When RbGdSe2 (R-3m) is measured, the volume is 30.84 Å³/atom (153 K, diffraction). When rhombohedral rubidium gadolinium selenide (RbGdSe₂) (No. 166) is calculated with MACE-MPA-0 (machine-learned potential), the average volume per atom is 32.1 Å³/atom. We ran vdW-DF-cx on a sheet of monoclinic PtSnSSe₃ (No. 6) (number of layers: 2) and found that its energy of cleavage is 0.41 J/m2. We ran DFT (r2SCAN) on TiMoN (I41md) and found that its E_form is -0.93 eV/atom. We ran DFT (LDA) on a sheet of Al5InTeSe3S2 (remark: doubtful: it includes the strain energy of another functional's geometry) and found that its E_mix (reference: In₆TeSe₃S₂ and Al₆TeSe₃S₂ sheets of the same type) is -3.626 meV/atom. When a sheet of MoSeTe (P-3m1) (2 layers) is calculated with DFT-PBE, the ionization potential is 4.17 eV. We ran DFT (r2SCAN) on tetragonal hafnium zirconium oxide (Hf₃ZrO₈) (No. 121) and found that its average volume per atom is 11.1 Å³/atom. When trigonal strontium aluminum silicide (SrAl₂Si₂) (No. 164) is calculated with PBE+D3(BJ) (remark: doubtful: it includes the strain energy of another functional's geometry), the E_form is -0.30 eV/atom. When the (110) face of cubic vanadium cobalt silicide (VCoSi) (No. 216) (5.7-Å-thick slab) is calculated with DFT-PBE, the E_surf is 2.67 J/m2. We ran DFT-PBEsol on the (11-20) surface of Li2ZnSi3 (P3m1) (6.1 Å film) and found that its N(E) within ~0.2 eV of E_F is 0.361 states/eV per atom. When a sheet of CdI2-type iron(II) bromide (No. 164) (number of layers: 3) is calculated with DFT (LDA), the N(E) within ~0.2 eV of E_F is 1.000 states/eV per atom, the spin polarization near E_F is -100 % and the maximum atom-resolved spin moment is 3.439 μ_B. We ran BLYP on Mg2Ge2C2SeS (Fmm2) (remark: doubtful) and found that its hole effective mass m_h* harmonically averaged over directions is 0.871 m₀. We ran AM05 on W on the Zr site in monoclinic zirconium trialuminide (ZrAl₃) (No. 12) (site fraction 1/8) and found that its N(E) within ~0.4 eV of E_F is 0.310 states/eV per atom. When tetragonal AlGa₂As₂Sb (No. 119) is calculated with DFT-PBE (remark: doubtful: the gap is so narrow that the bands may be inverted), the CBM effective mass is 0.02 m₀. We ran DFT-PBEsol on the (010) monoclinic sodium hydroxide surface (8.4-Å-thick slab) and found that its electron affinity χ is 1.50 eV. When the (112̄0) rhombohedral VGe₂Sb surface (No. 160) (5.5-Å-thick slab) is calculated with DFT-PBEsol, the E_surf is 0.70 J/m2. We ran PET-MAD-S 1.6 (machine-learned potential) on monoclinic magnesium zinc sulfide (Mg₄ZnS₅) (No. 12) and found that its E_form is -1.50 eV/atom. We ran DFT-PBE on a (110) film of aluminum (Al) (~10 Å thick, outermost Al replaced by Ni) and found that its N(E) within ~0.2 eV of E_F is 0.497 states/eV per atom. We ran DFT-PBEsol on monoclinic manganese cobalt nickel phosphide (Mn₂CoNiP₂) (No. 11) and found that its E_form is -0.68 eV/atom. When the (0001) face of rhombohedral indium gallium oxide (InGaO₃) (No. 148) (9.5-Å-thick slab) is calculated with DFT-PBE, the avg. NN distance r_NN is 2.010 Å, the film thickness (nucleus to nucleus) is 7.350 Å and the shortest interatomic distance is 1.931 Å. We ran BLYP+D3 on Li on the Mg site (site 1 of 2) in trigonal magnesium zinc oxide (MgZn₃O₄) (No. 156) (x_Li = 16.7%) (remark: doubtful) and found that its total spin moment m_s of the cell is 0.000 μ_B and its maximum atom-resolved spin moment is 0.000 μ_B. When the (110) face of cubic cesium hexafluorosilicate (Cs₂SiF₆) (No. 225) (9.4-Å-thick slab) is calculated with DFT (LDA), the ionization potential is 8.03 eV. As measured, AgCl (Fm-3m) has an electron affinity of 3 eV. When the (001) B1 silver chloride surface (10.9-Å-thick slab) is calculated with r2SCAN+rVV10, the electron affinity χ is 4.21 eV. When the (112̄0) face of rhombohedral titanium niobium carbide (TiNbC₂) (No. 166) (9.3-Å-thick slab) is calculated with rSCAN, the work function φ is 3.94 eV. When monoclinic tantalum niobium arsenide (TaNbAs₄) (No. 8) is calculated with DFT-PBEsol, the bulk modulus is 143 GPa. When the (0001) face of hexagonal LiZn₃ intermetallic (No. 194) (8.6-Å-thick slab) is calculated with PBEsol+D3(BJ), the N(E) within ~0.2 eV of E_F is 0.294 states/eV per atom. When the (100) face of orthorhombic titanium tungsten oxide (TiWO₅) (No. 31) (3.8-Å-thick slab) is calculated with DFT-PBEsol, the electron affinity χ is 4.25 eV. In experiments on bulk MgTe (F-43m), the band gap is 3.67 eV (2 K). We ran GLLB-SC on the (101̄0) NiAs-type magnesium telluride surface (14.5-Å-thick slab) and found that its computed direct gap E_g,dir is 3.231 eV. We ran vdW-DF-cx on hexagonal CaCu₅ intermetallic (No. 191) and found that its E_form is -0.10 eV/atom. When a neutral Mg-on-Ti antisite (site 1 of 2) in rhombohedral magnesium nickel titanium oxide (MgNiTi₂O₆) (No. 146) (40-atom simulation cell, with respect to the elemental phases) is calculated with DFT-PBEsol (remark: doubtful: the run may have ended in a false, metastable or unconverged electronic or spin state), the formation enthalpy is 4.28 eV. We ran PBE+D3(BJ) on a sheet of 1T-hafnium diselenide (No. 164) (number of layers: 4) and found that its energy of cleavage is 0.46 J/m2. When the (0001) face of rhombohedral Fe₃Ni₂ intermetallic (No. 166) (8.1-Å-thick slab) is calculated with vdW-DF2 (remark: doubtful: it includes the strain energy of another functional's geometry), the E_surf is 1.95 J/m2. We ran PBEsol+D3 on the (112̄0) face of trigonal magnesium zinc oxide (MgZnO₂) (No. 156) (4.9-Å-thick slab) and found that its electron affinity χ is 3.12 eV.